Within PBEsol, Co2B (I4/mcm) is found to have a mean atomic volume of 8.4 Å³/atom. As measured, Co2B (I4/mcm) has a volume of 8.85 Å³/atom (diffraction).

Within HSE06, Ni4TiGeO8 (F-43m) (remark: not the ground state) is found to have a calculated largest spacing between adjacent energy levels near the Fermi level of 3.680 eV, a calculated energy separation between the highest filled and lowest empty states of 3.680 eV and a largest local spin magnetic moment μ_spin of 1.694 μB.

Within r²SCAN+SOC, alpha-Al is found to have a DOS within ~0.4 eV of EF of 0.380 states/eV per atom.

Within PBEsol, iodine replacing selenium (ISe) in MnSe (C2/m) (biaxial ε∥ = +2% on (11-20), doping level 1/18) is found to have an energy of substitution of 0.81 eV.

Within r2SCAN, Y2CuAu (Fm-3m) is found to have a DOS within ~0.4 eV of EF of 0.600 states/eV per atom and a mixing energy relative to YCu and YAu in the Pm-3m structure of -0.684 meV/atom.

The (100) surface of Ag2SnTe3 (Imm2) (slab thickness = 4.6 Å) was studied in PBEsol, where its surface energy per unit area equals 0.27 J/m2.

Within PBE, the (110) surface of Ca4ZnO5 (I4/m) (15.9 Å film) is found to have a surface energy per unit area of 1.06 J/m2.

CaBe2Ge2 (P4/nmm) was studied in SevenNet-0 (machine-learned potential), where its mean atomic volume equals 16.1 Å³/atom. Experimentally, CaBe2Ge2 (P4/nmm) has a volume of 16.03 Å³/atom (diffraction).